Calculated properties

Within PET-OMat-S (machine-learned potential), antifluorite Li2Te in Fm-3m (at 3 GPa) is found to have a Tr(κL)/3 at 300 K of 11.51 W/m-K and a mean phonon thermal conductivity κph at 300 K, excluding phonon-isotope scattering of 12.42 W/m-K.
marcasite-type FeSe2 in Pnnm (at 2 GPa) was studied in PET-OMat-S (machine-learned potential), where its Tr(κL)/3 at 300 K equals 29.72 W/m-K and its mean phonon thermal conductivity κph at 300 K, excluding phonon-isotope scattering equals 35.71 W/m-K. In the lab, FeSe2 (Pnnm) at ambient pressure shows a thermal conductivity of 7.96 W/(m K) (polycrystal, 99.7% dense, 300 K, less the electrons' part, laser flash).
Within PET-OMat-S+D3(BJ) (machine-learned potential), cubic BaF2 (-1.2% uniaxial strain along [001]) is found to have a Tr(κL)/3 at 300 K of 7.243 W/m-K, a κL (⊥ c, 300 K) of 7.185 W/m-K, a c-axis lattice thermal conductivity at 300 K of 7.359 W/m-K and a mean phonon thermal conductivity κph at 300 K, excluding phonon-isotope scattering of 7.261 W/m-K. Experimentally, unstrained BaF2 (Fm-3m) has a thermal conductivity of 11.3 W/(m K) (single crystal, 303 K) and a thermal conductivity of 0.109 W/(cm K), or 10.9 W/(m K) (single crystal, 305 K). Experimentally, unstrained BaF2 (cubic, Fm-3m) has a thermal conductivity of 11.7 W/(m K) (286 K).
Within PET-OMAD-S (machine-learned potential), LiBGeO4 in I-4 is found to have a Tr(κL)/3 at 300 K of 16.95 W/m-K, a κL (⊥ c, 300 K) of 17.00 W/m-K, a c-axis lattice thermal conductivity at 300 K of 16.86 W/m-K and a mean phonon thermal conductivity κph at 300 K, excluding phonon-isotope scattering of 17.61 W/m-K.
hexagonal LiO in P63/mmc (at 6 GPa) was studied in PET-MAD-S 1.6+D3(BJ) (machine-learned potential), where its Tr(κL)/3 at 300 K equals 14.33 W/m-K, its κL (⊥ c, 300 K) equals 16.19 W/m-K, its c-axis lattice thermal conductivity at 300 K equals 10.60 W/m-K and its mean phonon thermal conductivity κph at 300 K, excluding phonon-isotope scattering equals 14.59 W/m-K.
AlBAs2 in P-4m2 was studied in GGA-PBEsol (remark: doubtful), where its Tr(κL)/3 at 300 K equals 73.43 W/m-K, its κL (⊥ c, 300 K) equals 79.53 W/m-K and its mean phonon thermal conductivity κph at 300 K, excluding phonon-isotope scattering equals 74.49 W/m-K.
Within PET-OMat-S+D3(BJ) (machine-learned potential), tetragonal BaO2 in I4/mmm (at 10 GPa) is found to have a Tr(κL)/3 at 300 K of 10.88 W/m-K, a κL (⊥ c, 300 K) of 11.67 W/m-K, a c-axis lattice thermal conductivity at 300 K of 9.313 W/m-K and a mean phonon thermal conductivity κph at 300 K, excluding phonon-isotope scattering of 10.95 W/m-K.
quartz (SiO2) in P3121 was studied in PET-MAD-S 1.6 (machine-learned potential), where its Tr(κL)/3 at 300 K equals 6.188 W/m-K, its κL (⊥ c, 300 K) equals 4.761 W/m-K, its c-axis lattice thermal conductivity at 300 K equals 9.042 W/m-K and its mean phonon thermal conductivity κph at 300 K, excluding phonon-isotope scattering equals 6.202 W/m-K. As measured, SiO2 (P3121) has a thermal conductivity of 7.1 W/(m K) (quartz, approximate value for rock-forming mineral), a thermal conductivity of 6.21 W/(m K) (single crystal, in the basal plane, 300 K, TPRC recommended value from compiled measurements) and a thermal conductivity of 13 W/(m K) (quartz, single crystal, along c, 298 K).
Within PET-MAD-S 1.6+D3(BJ) (machine-learned potential), CaZn2P2 in P-3m1 is found to have a Tr(κL)/3 at 300 K of 7.395 W/m-K, a κL (⊥ c, 300 K) of 8.103 W/m-K, a c-axis lattice thermal conductivity at 300 K of 5.979 W/m-K and a mean phonon thermal conductivity κph at 300 K, excluding phonon-isotope scattering of 7.716 W/m-K. Measurements on CaZn2P2 (P-3m1) find a thermal conductivity of 3.3 W/(m K) (295 K, experimental lattice thermal conductivity).
calcite-type ScBO3 in R-3c (at 4.5 GPa) was studied in PET-MAD-S 1.6 (machine-learned potential), where its Tr(κL)/3 at 300 K equals 17.38 W/m-K, its κL (⊥ c, 300 K) equals 17.04 W/m-K, its c-axis lattice thermal conductivity at 300 K equals 18.05 W/m-K and its mean phonon thermal conductivity κph at 300 K, excluding phonon-isotope scattering equals 17.54 W/m-K. Experiment gives ScBO3 (R-3c) at ambient pressure a thermal conductivity of 23 W/(m K) (along c, 300 K, absolute steady-state longitudinal heat flow).
Within PET-MAD-S 1.6 (machine-learned potential), B3 BeTe (+2.4% biaxial strain in the (110) plane) is found to have a Tr(κL)/3 at 300 K of 53.87 W/m-K and a mean phonon thermal conductivity κph at 300 K, excluding phonon-isotope scattering of 76.02 W/m-K.
half-Heusler TiCoSb in F-43m was studied in PET-OMat-S+D3(BJ) (machine-learned potential), where its Tr(κL)/3 at 300 K equals 26.60 W/m-K and its mean phonon thermal conductivity κph at 300 K, excluding phonon-isotope scattering equals 27.30 W/m-K. Measurements on it find a thermal conductivity of 19 W/(m K) (polycrystal, 295 K).
In2AlAs3 in I-4m2 was studied in PET-OMAD-S (machine-learned potential), where its Tr(κL)/3 at 300 K equals 12.54 W/m-K, its κL (⊥ c, 300 K) equals 13.94 W/m-K and its mean phonon thermal conductivity κph at 300 K, excluding phonon-isotope scattering equals 12.56 W/m-K.
LiF in Fm-3m (at 4.5 GPa) was studied in PET-MAD-S 1.6 (machine-learned potential), where its Tr(κL)/3 at 300 K equals 23.29 W/m-K and its mean phonon thermal conductivity κph at 300 K, excluding phonon-isotope scattering equals 23.53 W/m-K. In experiments on LiF (Fm-3m) at ambient pressure, the thermal conductivity is 14.2 W/(m K) (295 K, experimental value quoted from Sirdeshmukh's Alkali Halides handbook).
Within PET-OMat-S (machine-learned potential), GaAl2PAs2 in P3m1 is found to have a Tr(κL)/3 at 300 K of 29.91 W/m-K, a κL (⊥ c, 300 K) of 33.87 W/m-K, a c-axis lattice thermal conductivity at 300 K of 21.98 W/m-K and a mean phonon thermal conductivity κph at 300 K, excluding phonon-isotope scattering of 30.23 W/m-K.
Within PET-OMat-S (machine-learned potential), InSc2N3 in P3m1 is found to have a Tr(κL)/3 at 300 K of 47.21 W/m-K, a κL (⊥ c, 300 K) of 58.61 W/m-K, a c-axis lattice thermal conductivity at 300 K of 24.42 W/m-K and a mean phonon thermal conductivity κph at 300 K, excluding phonon-isotope scattering of 47.35 W/m-K.
Ca3PCl3 in Pm-3m (-3% biaxial strain in the (001) plane) was studied in PET-MAD-S 1.6+D3(BJ) (machine-learned potential), where its Tr(κL)/3 at 300 K equals 4.596 W/m-K, its κL (⊥ c, 300 K) equals 5.156 W/m-K, its c-axis lattice thermal conductivity at 300 K equals 3.478 W/m-K and its mean phonon thermal conductivity κph at 300 K, excluding phonon-isotope scattering equals 4.702 W/m-K.
Within PET-OMAD-S (machine-learned potential), CdAs2O6 in P-31m (+2.25% uniaxial strain along [0001]) is found to have a Tr(κL)/3 at 300 K of 8.244 W/m-K, a κL (⊥ c, 300 K) of 10.31 W/m-K, a c-axis lattice thermal conductivity at 300 K of 4.113 W/m-K and a mean phonon thermal conductivity κph at 300 K, excluding phonon-isotope scattering of 8.334 W/m-K.
Na2Te in Fm-3m (-2.4% biaxial strain in the (001) plane) was studied in PET-OMat-S (machine-learned potential), where its Tr(κL)/3 at 300 K equals 3.525 W/m-K, its κL (⊥ c, 300 K) equals 3.446 W/m-K, its c-axis lattice thermal conductivity at 300 K equals 3.684 W/m-K and its mean phonon thermal conductivity κph at 300 K, excluding phonon-isotope scattering equals 3.560 W/m-K.
Within PET-OMAD-S+D3(BJ) (machine-learned potential), GaAl2As3 in I-4m2 is found to have a Tr(κL)/3 at 300 K of 33.46 W/m-K, a κL (⊥ c, 300 K) of 36.38 W/m-K and a mean phonon thermal conductivity κph at 300 K, excluding phonon-isotope scattering of 33.75 W/m-K.
wurtzite AlN (-2% biaxial strain in the (0001) plane) was studied in PET-OMat-S (machine-learned potential), where its Tr(κL)/3 at 300 K equals 328.9 W/m-K, its κL (⊥ c, 300 K) equals 339.6 W/m-K, its c-axis lattice thermal conductivity at 300 K equals 307.5 W/m-K and its mean phonon thermal conductivity κph at 300 K, excluding phonon-isotope scattering equals 329.4 W/m-K. Measurements on unstrained AlN (P63mc) find a thermal conductivity of 180 W/(m K) (substrate ceramic), a thermal conductivity of 170 W/(m K) (manufacturer's data) and a thermal conductivity of 260 W/(m K) (substrate ceramic).
GaInN2 in P3m1 was studied in PET-MAD-S 1.6 (machine-learned potential), where its Tr(κL)/3 at 300 K equals 80.09 W/m-K, its κL (⊥ c, 300 K) equals 84.93 W/m-K, its c-axis lattice thermal conductivity at 300 K equals 70.42 W/m-K and its mean phonon thermal conductivity κph at 300 K, excluding phonon-isotope scattering equals 83.43 W/m-K.
ZnTe in R3m was studied in PET-OMat-S (machine-learned potential), where its Tr(κL)/3 at 300 K equals 13.59 W/m-K and its mean phonon thermal conductivity κph at 300 K, excluding phonon-isotope scattering equals 13.99 W/m-K. Experimentally, ZnTe (F-43m) has a thermal conductivity of 0.18 W/(cm K) (300 K, lattice part).
Within GGA-PBEsol, 2H-Si (at 4 GPa) (remark: doubtful) is found to have a Tr(κL)/3 at 300 K of 89.19 W/m-K, a κL (⊥ c, 300 K) of 95.70 W/m-K, a c-axis lattice thermal conductivity at 300 K of 76.17 W/m-K and a mean phonon thermal conductivity κph at 300 K, excluding phonon-isotope scattering of 93.87 W/m-K. In experiments on Si (diamond cubic, Fd-3m) at ambient pressure, the thermal conductivity is 150 W/(m K) (300 K). In experiments on Si (diamond, Fd-3m) at ambient pressure, the thermal conductivity is 1.5 W/(cm K). In experiments on Si (fcc, Fd-3m) at ambient pressure, the thermal conductivity is 148 W/(m K) (298 K).